Computed values

With r²SCAN, we obtain for ZrHfN₂ (space group P4/mmm) a volume of 11.8 Å³/atom.
As measured, SnTe (Fm-3m) has a volume of 31.55 Å³/atom (diffraction). With PET-OMAD-S (machine-learned potential), we obtain for CsCl-type SnTe a volume of 27.5 Å³/atom.
With PET-MAD-S 1.6 (machine-learned potential), we obtain for Na2AlInSi4O12 (space group C2) (+2.4% biaxial strain in the (001) plane) a volume of 11.2 Å³/atom.
Measurements on unstrained Ca3Mn2O7 (Cmc21) find a volume of 11.10 Å³/atom (298 K, diffraction). Calculations on Ca3Mn2O7 (space group Cmc21) (+1.5% uniaxial strain along [001]) with r²SCAN yield a volume of 11.2 Å³/atom.
Calculations on CdZn5Se3Te3 (space group P3m1) with Stillinger-Weber (force field) yield a volume of 26.3 Å³/atom.
In experiments on NiErSb (F-43m), the volume is 20.55 Å³/atom (diffraction). Calculations on MgAgAs-type NiErSb with GGA-PBEsol yield a volume of 20.4 Å³/atom.
Calculations on Si₃GePb₂ (space group F222) with r²SCAN yield a volume of 22.0 Å³/atom.
Experimentally, unstrained NiSi (Pnma) has a volume of 12.15 Å³/atom (diffraction). With AM05, we obtain for orthorhombic NiSi (space group Pnma) (-1% [010] uniaxial strain) a volume of 11.7 Å³/atom.
Calculations on AuPdSn2 (space group P-3m1) with GGA-PBE yield a volume of 22.1 Å³/atom.
Calculations on GeSb₂Se₂Te₂ (space group Imm2) with PET-OMat-S (machine-learned potential) yield a volume of 30.5 Å³/atom.
Calculations on Ni₄Pt₃PdSi₈ (space group Pm) (under 5 GPa pressure) with GGA-PBEsol yield a volume of 13.0 Å³/atom.
Calculations on ScNbC2 (space group R-3m) (-0.5% biaxial strain in the (0001) plane) with GGA-PBE yield a volume of 11.7 Å³/atom.